Calculated properties

| Compound | Space group | System | Theory | Remark | Result | experiment |
|---|---|---|---|---|---|---|
| monoclinic Ga₆PAs₄Sb | Cm, No. 8 | As_Ga⁰ (site 6 of 6), 36-atom host supercell | M05 | - | computed maximum bandgap in the neighbourhood of the Fermi energy 1.534 eV; computed E_LUMO − E_HOMO 1.534 eV | - |
| orthorhombic In₃Al₂N₅ | Imm2, No. 44 | V_Al⁰, 30-atom host supercell | PBEsol | doubtful | computed maximum bandgap in the neighbourhood of the Fermi energy 0.222 eV | Al0.40In0.60N (alloy, P63mc): optical gap 2.3 eV (film, 298 K, apparent gap, high residual carrier concentration, optical transmittance) |
| AgAlO2 | Pna21 | - | OFR2 | - | computed maximum bandgap in the neighbourhood of the Fermi energy 0.860 eV; computed E_LUMO − E_HOMO 0.860 eV | optical gap 2.8 eV (give or take 0.1, at an unstated temperature, by diffuse reflectance, on a powder) |
| triclinic Cd₃Hg₃S₅Se | P1, No. 1 | - | r2SCAN+D3(BJ)-ATM | - | computed maximum bandgap in the neighbourhood of the Fermi energy 0.507 eV; computed E_LUMO − E_HOMO 0.507 eV | - |
| orthorhombic Sc₇InN₈ | Pmmm, No. 47 | O_N (site 2 of 5), substitution level 1/16 | HSE06 | - | computed maximum bandgap in the neighbourhood of the Fermi energy 1.277 eV; computed E_LUMO − E_HOMO 0.000 eV | - |
| Cs3Cl2Br | P-3m1 | - | HSE06 | - | computed maximum bandgap in the neighbourhood of the Fermi energy 5.683 eV; computed E_LUMO − E_HOMO 5.683 eV | - |
| rhombohedral Ga₄Al₂N₅P | R3, No. 146 | As_N (site 3 of 3), substitution level 1/10 | r2SCAN+rVV10 | - | computed maximum bandgap in the neighbourhood of the Fermi energy 0.949 eV; computed E_LUMO − E_HOMO 0.949 eV | - |
| monoclinic HPbSeBr | C2/m, No. 12 | Se_Pb⁰, 24-atom host supercell | LDA | - | computed maximum bandgap in the neighbourhood of the Fermi energy 1.395 eV; computed E_LUMO − E_HOMO 1.395 eV | - |
| BaSiO3 | P212121 | Sn substituting for Si, 1 in 8 | DD-r2SCANH | - | computed maximum bandgap in the neighbourhood of the Fermi energy 7.182 eV; computed E_LUMO − E_HOMO 7.182 eV | - |
| cubic Hg₃ZnS₄ | P4̄3m, No. 215 | Znᵢ⁰, 32-atom host supercell | r2SCAN0 | - | computed maximum bandgap in the neighbourhood of the Fermi energy 1.696 eV; computed E_LUMO − E_HOMO 1.696 eV | - |
| wurtzite-stannite MgCu₂SiS₄ | - | Ga_Mg, substitution level 1/4 | HSE06 | doubtful | computed maximum bandgap in the neighbourhood of the Fermi energy 1.054 eV | undoped MgCu2SiS4 (orthorhombic, Pmn21): band gap 3.2 eV |
| monoclinic In₃Ga₅Te₄Se₄ | Pm, No. 6 | Se_Te⁰ (site 4 of 4), 32-atom host supercell | HSE06+D3(BJ) | - | computed maximum bandgap in the neighbourhood of the Fermi energy 1.194 eV; computed E_LUMO − E_HOMO 1.194 eV | - |